First-principles data

* cesium silver magnesium bromide CsAgMgBr4 [P2_1/m, no. 11]: r²SCAN+rVV10 computed band gap 3.22 eV
* cesium thallium indium bromide Cs2Tl3InBr6 [C2/m, no. 12]: DFT-HSE06 computed band gap 3.13 eV
* Sr2Sb2S5 [P2_1/c, no. 14]: DFT-HSE06 computed band gap 2.63 eV
* Pd-Pt-Cu compound Pd2PtCu3 [Cmmm, no. 65]: DFT-r2SCAN computed band gap 0.00 eV
* K6O2S [C2/m, no. 12]: DFT-HSE06 computed band gap 1.79 eV
* ordered Sb2Se1.5S1.5 [P2_1/m, no. 11]: GW (G0W0@r²SCAN) computed band gap 1.59 eV [measured: Sb2Se1.5S1.5 (alloy, Pnma): band gap = 1.33 eV (nanostructure, optical absorption)]
* CeAs2O6F2 [P-3m1]: DFT-HSE06 computed band gap 3.56 eV
* ZnNiF4 [Cmmm]: GW (G0W0@r²SCAN) computed band gap 6.91 eV